Calculated properties

Crystal & Space group & Method & Result & expt. \\
\hline
TlSbTe2 & R3m & BLYP & average volume per atom 40 A^3/atom & TlSbTe2 (R-3m): volume 32.93 Å³/atom (diffraction) \\
Rb2HfF4Cl2 & C2/m, No. 12 & r2SCAN & lowest zone-centre optic mode frequency (negative when imaginary) 32.54 1/cm; relative permittivity εr (electronic contribution, averaged over directions) 2.307; directionally averaged long-wavelength refractive index 1.519 & - \\
Fe3PtB2 & Fmm2 & vdW-DF & DOS within ~0.2 eV of EF 0.535 states/eV per atom; electron spin polarization in an energy window around EF -23.76 %; maximum site-projected spin moment 2.258 Bohr magnetons & - \\
ScCu4Al & F-43m & SevenNet-0 (machine-learned potential) & shear modulus (VRH average) 28.95 GPa; Young's modulus (Voigt–Reuss–Hill average) 79.90 GPa; C11 135.2 GPa; C12 98.91 GPa; C44 39.60 GPa; polycrystalline Poisson's ratio ν (Hill average) 0.380 & - \\